formula & space group & functional & average volume per atom [A^3/atom] & expt. \\
\hline
Cu3VO4 & I-42m & r2SCAN & 11 & - \\
tetragonal ZnNiMnF6 & #102 & r2SCAN+U & 12 & - \\
LiSbO3 & Pnna & r2SCAN & 11 & volume 10.78 Å³/atom (diffraction) \\
monoclinic NF3·HF & #8 & r2SCANh & 13 & - \\
Pt4HgZn3 & P4/nmm & r2SCAN & 15 & - \\
hexagonal GeSe & - & r2SCAN+rVV10 & 24 & GeSe (Pnma): volume 22.91 Å³/atom (diffraction) \\
cubic GaN3 & #215 & HSE06 & 84 & - \\
orthorhombic CuGeO3 & #62 & r2SCAN+U & 11 & CuGeO3 (Pmma): volume 11.95 Å³/atom (diffraction) \\
Ag3AuGa4Te8 & P-4 & r2SCAN+rVV10 & 30 & - \\
monoclinic Pd3As2Se4 & #15 & r2SCAN+rVV10 & 21 & - \\
orthorhombic LiGaTiO4 & #74 & r2SCANh & 10 & - \\
WC-type VN & - & r2SCAN & 8 & VN (Fm-3m): volume 8.82 Å³/atom (293 K, diffraction) \\
tetragonal YW2Si2C & #123 & r2SCAN & 16 & - \\
triclinic Na2CaMg3Al2S8 & #1 & r2SCAN & 24 & - \\
Ti3MoC3 & Cmcm & r2SCAN & 11 & - \\
tetragonal Cu2FeGeS4 & #121 & r2SCAN+U & 19 & volume 18.63 Å³/atom (diffraction) \\
rhombohedral SnSe & #166 & r2SCAN+rVV10 & 29 & SnSe (Fm-3m): volume 27.27 Å³/atom (diffraction) \\
hexagonal BaPt2Au & #194 & r2SCAN & 25 & - \\
IrAsTe & P213 & r2SCAN+rVV10 & 20 & - \\
monoclinic CuZnTa2O7 & #7 & r2SCAN+U & 11 & - \\
Cs5SnP3 & P21/c & r2SCAN+rVV10 & 37 & - \\
cubic MgTe & #225 & HSEsol & 26 & MgTe (P63mc): volume 32.42 Å³/atom (diffraction) \\
orthorhombic ordered KAs0.5P0.5 & #19 & HSE06 & 30 & - \\
monoclinic Mo2Ge3Te & #8 & HSE06 & 18 & - \\